DFT results

DFT-LDA gives CsCl-type AuMg an atomic volume of 16.7 A^3/atom. As measured, it has a volume of 17.48 Å³/atom (diffraction).

rev-vdW-DF2 gives WMoSTe3 (space group P3m1) (+2% biaxial strain in the (0001) plane) an atomic volume of 24.0 A^3/atom.

GGA-PBE gives Al3Ga2InSb6 (space group P31m) an atomic volume of 31.1 A^3/atom.

PET-MAD-S 1.6+D3(BJ) (machine-learned potential) gives tungsten(IV) sulfide (space group P63/mmc) (biaxial ε∥ = +1.2%, (0001) plane) an atomic volume of 18.3 A^3/atom. Experiment gives unstrained WS2 (P63/mmc) a volume of 17.68 Å³/atom (diffraction).

PET-MAD-S 1.6 (machine-learned potential) predicts that lanthanum hexaboride (space group Pm-3m) (biaxial ε∥ = -2%, (111) plane) has an atomic volume of 10.1 A^3/atom. In the lab, unstrained LaB6 (Pm-3m) shows a volume of 10.26 Å³/atom (diffraction).

GGA-PBE predicts that RhCu2 (space group I4/mmm) has an atomic volume of 12.9 A^3/atom.

WC gives MnZn (space group Pm-3m) an atomic volume of 12.7 A^3/atom. Experimentally, it has a volume of 14.47 Å³/atom (diffraction).

PET-MAD-S 1.6 (machine-learned potential) predicts that Li2MgSn (space group P63/mmc) has an atomic volume of 21.6 A^3/atom.

GGA-PBE predicts that Zn3SSeTe (space group P3m1) has an atomic volume of 24.3 A^3/atom.

GGA-PBE predicts that CHf2N2Zr (space group I4/mmm) has an atomic volume of 12.0 A^3/atom.

AM05 predicts that cadmium gallium oxide (space group I-4) has an atomic volume of 14.5 A^3/atom.

r²SCAN gives In4P2AsSb (space group Amm2) an atomic volume of 28.7 A^3/atom.

PET-OMat-S (machine-learned potential) gives Al5Ir (space group R-3c) (biaxial ε∥ = +0.8%, (0001) plane) an atomic volume of 15.3 A^3/atom.

GGA-PBEsol predicts that AlIn2N3 (space group Imm2) ([001] axis strained uniaxially by -3.6%) has an atomic volume of 13.5 A^3/atom.

GFN1-xTB (tight binding) gives ordered Ge0.75Si0.25 (space group R3m) (biaxial ε∥ = -1%, (10-10) plane) an atomic volume of 23.4 A^3/atom.

PBE+D3(BJ) gives Zn2SSe (space group P-4m2) an atomic volume of 21.0 A^3/atom.